Calculated properties

Q: What does r2SCAN+rVV10 give for B1 CaS (uniaxial strain ε = +2% along [001])?
A: The volume per atom is 23.2 Å3/atom.
Experiment gives unstrained CaS (Fm-3m) a volume of 23.03 Å³/atom (diffraction).

Q: What does vdW-DF-cx give for HfPtSi (F-43m)?
A: The volume per atom is 18.6 Å3/atom.
Experiment gives HfPtSi (Pnma) a volume of 15.91 Å³/atom (diffraction).

Task: estimate the TPSS result for SnSi$_3$ (No. 115) (uniaxial strain ε = -0.8% along [100]).
Answer: volume per atom 23.6 Å3/atom

Task: estimate the LDA result for BeCdZnTe$_3$ (No. 156).
Answer: volume per atom 26.8 Å3/atom